compound, space group, case, experimental value, theory, remark, result
MnRu2As, Fm-3m, "(110) surface, 6.3 Å film", -, DFT (PBEsol), -, density of states within about 0.2 eV of the Fermi level 0.736 states/eV per atom; spin polarisation near the Fermi level 22.34 %; largest spin moment on one atom 3.510 μB
CuTeSe, P213, "(001) surface, 6.3 Å film", -, DFT (LDA), -, density of states within about 0.2 eV of the Fermi level 0.835 states/eV per atom
La₂Al₂Ge (100), No. 63, 8.2 Å thick, -, DFT (PBEsol), "doubtful: the cells may differ in a second way, such as a distortion that only some of them made, so their differences needn't come from the stated change", density of states within about 0.2 eV of the Fermi level 0.604 states/eV per atom
HfTi₂C₂N (112̄0), No. 156, 9.3 Å thick, -, rev-vdW-DF2, -, density of states within about 0.2 eV of the Fermi level 0.372 states/eV per atom
AgInSn₂ (110), No. 123, 4.7 Å thick, -, MS-B86bl, -, density of states within about 0.2 eV of the Fermi level 0.596 states/eV per atom
LaZrPd₂Sb₂ (101̄0), No. 164, 7.9 Å thick, -, DFT (PBEsol), -, density of states within about 0.2 eV of the Fermi level 0.600 states/eV per atom
IrRhZnAl (110), No. 216, 10.5 Å thick, -, vdW-DF3-opt2, -, density of states within about 0.2 eV of the Fermi level 0.415 states/eV per atom
CoAgAl2, I-4m2, "(100) surface, 11.0 Å film", -, DFT (r2SCAN), -, density of states within about 0.2 eV of the Fermi level 0.345 states/eV per atom
PuCu₂Si₂ (100), No. 139, 7.9 Å thick, -, WC, not the ground state, density of states within about 0.2 eV of the Fermi level 1.756 states/eV per atom; spin polarisation near the Fermi level 81.82 %; largest spin moment on one atom 5.136 μB
TiMnRuSn (110), No. 216, 6.5 Å thick, -, DFT (LDA), -, density of states within about 0.2 eV of the Fermi level 0.915 states/eV per atom; spin polarisation near the Fermi level -46.12 %; largest spin moment on one atom 3.024 μB
CSi₇ (100), No. 12, 7.5 Å thick, -, MS-B86bl, -, density of states within about 0.2 eV of the Fermi level 0.315 states/eV per atom
MnIr₂Ni₆, No. 2, -, -, TASK, not the ground state, density of states within about 0.2 eV of the Fermi level 1.052 states/eV per atom; spin polarisation near the Fermi level -53.46 %; largest spin moment on one atom 3.829 μB
Ir₂Si (001), No. 62, 3.8 Å thick, -, DFT (r2SCAN), -, density of states within about 0.2 eV of the Fermi level 1.003 states/eV per atom
Mg₃PtAl₃Ge₂ (101̄0), No. 189, 5.8 Å thick, -, DFT (LDA), -, density of states within about 0.2 eV of the Fermi level 0.404 states/eV per atom
Fe₅Co₃Pt₂ (101), No. 123, 10.8 Å thick, -, DFT (PBEsol), -, density of states within about 0.2 eV of the Fermi level 0.744 states/eV per atom; spin polarisation near the Fermi level -46.37 %; largest spin moment on one atom 3.031 μB
Y2Pt4InGa, P-3m1, "(10-10) surface, 3.8 Å film", -, r2SCAN+D3(BJ), doubtful, density of states within about 0.2 eV of the Fermi level 0.553 states/eV per atom
W₈Ru, No. 139, -, -, hybrid DFT (HSE06), -, density of states within about 0.2 eV of the Fermi level 0.533 states/eV per atom
SrTl₃, -, "(111)-cut slab, thickness ~8 Å, La replacing the outermost Sr atoms", -, PBEsol+SOC, "doubtful: the k-mesh, or the interpolation on it, may be too coarse", density of states within about 0.2 eV of the Fermi level 0.768 states/eV per atom
Pt (110), No. 139, 21.3 Å thick, -, r2SCAN+SOC, -, density of states within about 0.2 eV of the Fermi level 1.131 states/eV per atom
MgYZn (101̄0), No. 189, 19.3 Å thick, -, vdW-DF-cx, -, density of states within about 0.2 eV of the Fermi level 0.925 states/eV per atom
MnAl, No. 123, -, "MnAl (τ, P4/mmm): ordered moment 1.94 μB (for Mn)", rVV10, -, density of states within about 0.2 eV of the Fermi level 0.553 states/eV per atom; mean Fermi velocity 4.644 10⁵ m/s; spin polarisation near the Fermi level -37.58 %; largest spin moment on one atom 2.193 μB
Au₂Ga₂Sn (0001), No. 194, 12.8 Å thick, -, DFT (PBEsol), doubtful, density of states within about 0.2 eV of the Fermi level 0.424 states/eV per atom
Heusler VCo₂Ga, -, -, -, DFT (r2SCAN), -, density of states within about 0.2 eV of the Fermi level 0.297 states/eV per atom; mean Fermi velocity 3.378 10⁵ m/s; spin polarisation near the Fermi level 95.75 %; largest spin moment on one atom 1.113 μB
NbGeAs, No. 129, -, -, MS0, -, density of states within about 0.2 eV of the Fermi level 0.283 states/eV per atom
Ti₂MoCu (110), No. 123, 8.9 Å thick, -, hybrid DFT (HSE06), -, density of states within about 0.2 eV of the Fermi level 0.696 states/eV per atom
HfNb₂Ge (001), No. 63, 4.1 Å thick, -, DFT (PBEsol), -, density of states within about 0.2 eV of the Fermi level 1.183 states/eV per atom
Sc₂FeAg (110), No. 123, 6.6 Å thick, -, DFT (PBEsol), doubtful, density of states within about 0.2 eV of the Fermi level 1.132 states/eV per atom
LaSnSe, I4/mmm, -, -, hybrid DFT (HSE06), -, density of states within about 0.2 eV of the Fermi level 0.376 states/eV per atom
RuCo₂CuAl₄ (100), No. 139, 7.9 Å thick, -, DFT (r2SCAN), -, density of states within about 0.2 eV of the Fermi level 0.367 states/eV per atom; spin polarisation near the Fermi level -6.57 %; largest spin moment on one atom 1.304 μB
FePbO₃, No. 148, -, "FePbO3 (charge-ordered orthorhombic perovskite superstructure, Cmcm): ordered moment 3.8 μB (for Fe, 2 K, neutron powder diffraction)", DFT (LDA), -, density of states within about 0.2 eV of the Fermi level 0.614 states/eV per atom; spin polarisation near the Fermi level -99.99 %; largest spin moment on one atom 1.649 μB
ordered Zr₀.₅Ti₀.₅Fe (110), No. 123, 6.4 Å thick, -, DFT (r2SCAN), doubtful, density of states within about 0.2 eV of the Fermi level 0.923 states/eV per atom; spin polarisation near the Fermi level -35.09 %; largest spin moment on one atom 2.426 μB
ZrMo3C2N2, C2/m, -, -, r2SCAN+SOC, -, density of states within about 0.2 eV of the Fermi level 0.228 states/eV per atom